[HISS] RuPd2NiGe2 [P-4m2], uniaxially strained by +1.5% along [001]: volume = 14 Å³ per atom
[SCAN+rVV10] CoSn2 [Fm-3m], +0.5% biaxial strain in the (001) plane: volume = 19 Å³ per atom [lab value: unstrained CoSn2 (I4/mcm): volume = 18.42 Å³/atom (diffraction)]
[HISS+SOC] Cu2CdTiS2Se2 [C2]: volume = 22 Å³ per atom
[GGA-PBEsol] BiTaS4 [I4_1/a]: volume = 23 Å³ per atom
[LDA] NaAgF6 [R-3], uniaxially strained by +1% along [1-100]: volume = 12 Å³ per atom
[PET-OMat-S (machine-learned potential)] KAgCl2 [R-3m]: volume = 39 Å³ per atom
[GGA-PBEsol] SrCO3 [P21/m]: volume = 13 Å³ per atom [lab value: SrCO3 (Pnma): volume = 12.76 Å³/atom (diffraction)]
[PET-OMat-S (machine-learned potential)] B5N2P2As [I-4m2], at 5 GPa: volume = 9 Å³ per atom
[r²SCAN] LaFeF6 [Fm-3m]: volume = 19 Å³ per atom
[GGA-PBEsol] HfTiAl2 [Cmmm]: volume = 17 Å³ per atom
[MACE-MPA-0 (machine-learned potential)] YbIn2Sb2 [P-3m1]: volume = 32 Å³ per atom
[HSE] Ba3Sc2ZrSO8 [C2/m]: volume = 16 Å³ per atom
[optB88-vdW] MoRu5Si4 [P4/mmm]: volume = 13 Å³ per atom
[SevenNet-0 (machine-learned potential)] TaRh4Al5 [P4/mmm]: volume = 14 Å³ per atom
[GGA-PBEsol] Fe3Co4Ge [P4/mmm], pressurized to 8 GPa: volume = 11 Å³ per atom
[r²SCAN+D3(BJ)] Ti3S3Se2Te [R3], at 2 GPa: volume = 20 Å³ per atom
[optB88-vdW] CdSiN2 [I-42d], (001) in-plane biaxial strain of -2.4%: volume = 12 Å³ per atom
[HSE] strontium pernitride [C2/c]: volume = 15 Å³ per atom
[MS1] Sc3InN4 [Cmmm]: volume = 12 Å³ per atom
[HSE] BeCuAgGeSe4 [I-4]: volume = 22 Å³ per atom
[rVV10] 1T-SnSe2 [P-3m1], at 1 GPa: volume = 26 Å³ per atom [lab value: SnSe2 (P-3m1) at ambient pressure: volume = 25.74 Å³/atom (diffraction)]
[r²SCAN] CaRhMnSi2 [I-4m2]: volume = 17 Å³ per atom
[HSE] GaBPSb [I2_12_12_1]: volume = 19 Å³ per atom
[r²SCAN] α-quartz germanium oxide, (0001) in-plane biaxial strain of +1.5%: volume = 14 Å³ per atom [lab value: unstrained GeO2 (P3221): volume = 13.53 Å³/atom (diffraction)]
[SevenNet-l3i5 (machine-learned potential)] SrGa2B2O7 [R32]: volume = 15 Å³ per atom [lab value: SrGa2B2O7 (Cmcm): volume = 11.67 Å³/atom (diffraction)]
[MACE-MPA-0 (machine-learned potential)] ZrCu6Al [P4/mmm]: volume = 14 Å³ per atom
[vdW-DF3-opt1] CuO [Fm-3m]: volume = 9 Å³ per atom [lab value: CuO (C2/c): volume = 10.13 Å³/atom (diffraction)]
[AM05] Cu3AsSe2S2 [Cmm2]: volume = 20 Å³ per atom
[LDA] Ti2SiGe [Pm]: volume = 15 Å³ per atom
[GGA-PBEsol] VW2MoSi8 [P4/mmm]: volume = 13 Å³ per atom
[GGA-PBEsol] Ir2B3 [P6_3/mmc]: volume = 10 Å³ per atom
[PET-OMAD-S+D3(BJ) (machine-learned potential)] MgZn2O3 [P3m1], pressurized to 15 GPa: volume = 11 Å³ per atom